Computed values

Mo4Nb3TaW4 in Cm (+1.5% uniaxial strain along [100]) was studied in GGA-PBE, where its V/N equals 17 Å³/atom. AsB3O6 in C2 (+3% uniaxial strain along [001]) was studied in r²SCAN, where its V/N equals 11 Å³/atom. Within PET-OMAD-S (machine-learned potential), hexagonal sodium antimonide in P63/mmc (-1.5% biaxial strain in the (0001) plane) is found to have a ΔE vs. the undeformed cell of 2.348 meV atom⁻¹ and a half-trace of the in-plane stress tensor (compression negative) of -0.903 GPa. CsOs2O6 in Fd-3m (+3% biaxial strain in the (001) plane) was studied in revTPSS, where its average DOS within approximately ±0.4 eV of the Fermi level equals 0.655 states/eV per atom. C2Ge2Si3Sn in P3m1 was studied in rev-vdW-DF2, where its a equals 3.186 Å, its c-axis lattice parameter equals 14.93 Å, its ρ_calc equals 4.709 g/cm3 and its avg. NN distance rNN equals 2.094 Å. berthierite (FeS4Sb2) (-1.6% uniaxial strain along [100]) was studied in r²SCAN (remark: doubtful), where its first-shell S bond distance (max.) equals 2.450 Å and its strain averaged over the two transverse directions equals 0.381 %. KNaI2 in R-3m (-3% biaxial strain in the (0001) plane) was studied in r²SCAN0, where its calculated Eg^dir equals 5.897 eV. In4Se3S in P3m1 (-1% uniaxial strain along [1-100]) was studied in PBE+D3(BJ), where its calculated E_gap equals 0.5 eV. Within DFT-LDA, a sheet of In2TeSe (+2% uniaxial strain in its plane, at right angles to a shortest lattice vector, other dimensions held) is found to have a ΔE vs. the undeformed cell of 2.215 meV atom⁻¹ and a uniaxial membrane stress (negative in compression) of 1.018 N/m. Experimentally, CuGaSSe (I-42d) has a band gap of 2.08 eV (experimental value quoted from Samanta). Within GGA-PBE, CuGaSSe in Pmm2 (remark: doubtful: the gap is so narrow that the bands may be crossed or inverted) is found to have a calculated E_gap of 0.0 eV. Experiment gives unstrained PdSe2 (Pbca) a volume of 21.20 Å³/atom (diffraction). Within GGA-PBE, pyrite-type palladium diselenide (-0.8% biaxial strain in the (111) plane) is found to have a V/N of 20 Å³/atom. Within GFN1-xTB (tight binding), Ge7Si5 in C2 is found to have a lowest zone-center optical phonon frequency (negative if imaginary) of 67.77 cm⁻¹.